Simulation summary

Al5PAs2Sb2 (R3m)
functional: PET-MAD-S 1.6 (machine-learned potential)
volume per atom: 25.0 Å³/atom

BaSrCuGe (R3m)
functional: PBEsol
volume per atom: 33.7 Å³/atom

Ti2Pt2GePb (R3m)
functional: PET-OMAD-S (machine-learned potential)
remark: without LO-TO splitting
highest optical phonon frequency at Γ: 283 cm^-1

InGa3P3As (R3m), -1.5% equibiaxial strain in (0001), other strain components zero
functional: HSE06
frequency of the lowest Γ-point optical mode (negative values denote imaginary frequencies): 46.31 cm^-1

EuMnCoP2 (I-4m2)
functional: r2SCAN
remark: doubtful: it relaxed to a cell whose proportions differ from the given one's by over 8%
net magnetic moment μ: 1.78 Bohr magnetons per atom

Na2Ga2OSe3 (C2)
functional: PBEsol
ε(0): 11.0

Cu7P (Fm-3m)
functional: MS2
density of electronic states g(E) within roughly 0.2 eV on either side of the Fermi level: 0.315 states/eV per atom

Rb2TlInO4 (P2/m)
functional: HSE06
calculated E_gap: 2.48 eV

AlB2 (P6/mmm)
functional: mBEEF
density of electronic states g(E) within roughly 0.4 eV on either side of the Fermi level: 0.121 states/eV per atom

Ga2AsP (Cm)
functional: PBEsol
volume per atom: 21.3 Å³/atom

wurtzite ZnO (P63mc), +3% shear strain between [1-100] and [11-20]
functional: DD-r2SCANH
calculated minimum vertical band gap: 3.234 eV
measured: unstrained ZnO (adamantine, P63mc): band gap 3.3 eV (300 K)

SrCu2SiS3Se (P1)
functional: r2SCAN+D4
⟨ε∞⟩: 5.982
n_avg (long-wavelength limit, mean over directions): 2.446

Mn2OsSn (F-43m)
functional: PET-OMat-S (machine-learned potential)
remark: without LO-TO splitting
highest optical phonon frequency at Γ: 224 cm^-1

InGaAl3P5 (R3m)
functional: PBEsol
remark: without LO-TO splitting
highest optical phonon frequency at Γ: 460 cm^-1

InMoO4F (C2/m), at 6 GPa
functional: DD-RSH-CAM
calculated E_gap: 7.04 eV

Zr3S4Te2 (P3m1)
functional: r2SCAN+D3(BJ)
density of electronic states g(E) within roughly 0.2 eV on either side of the Fermi level: 0.204 states/eV per atom

MgS (R3m)
functional: r2SCAN
density: 2.073 g/cc
average distance from each atom to its closest neighbor: 2.447 Å
a-axis length: 4.012 Å
unit-cell edge length c: 29.15 Å
mean distance d_avg of the 4 nearest atoms from the S site: 2.448 Å
measured: MgS (cubic, Fm-3m): density 2.68 g/cm³ (theoretical density)

SrZn2AlSi (Imm2)
functional: LDA
density of electronic states g(E) within roughly 0.2 eV on either side of the Fermi level: 0.207 states/eV per atom

TiZrTa2Si2 (I4mm)
functional: HSE06
elastic modulus C33: 352.6 GPa
elastic modulus C44: 84.46 GPa
Hill-averaged Poisson ratio: 0.324

Mg3Zn4O7 (R3m), (0001) biaxial strain, ε = +1%
functional: r2SCAN
frequency of the lowest Γ-point optical mode (negative values denote imaginary frequencies): 49.03 cm^-1
⟨ε∞⟩: 3.634
n_avg (long-wavelength limit, mean over directions): 1.906

Zn2InGa3O8 (R-3m)
functional: LDA
me*: 0.23 mₑ

Au2Al2SeTe3 (P3m1)
functional: optB86b-vdW
remark: doubtful: it includes the strain energy of another functional's geometry
enthalpy of formation: -0.12 eV/atom

GdCo3B2 (P6/mmm)
functional: WC
net magnetic moment μ: 1.16 Bohr magnetons per atom
measured: net moment 1.09 μB/atom (extrapolated to 0 K and infinite field, at 4.2 K, by magnetometry, on a polycrystal)

Ti2ZrVGe2 (P-4m2), (001) biaxial strain, ε = -0.5%
functional: LDA
volume per atom: 15.7 Å³/atom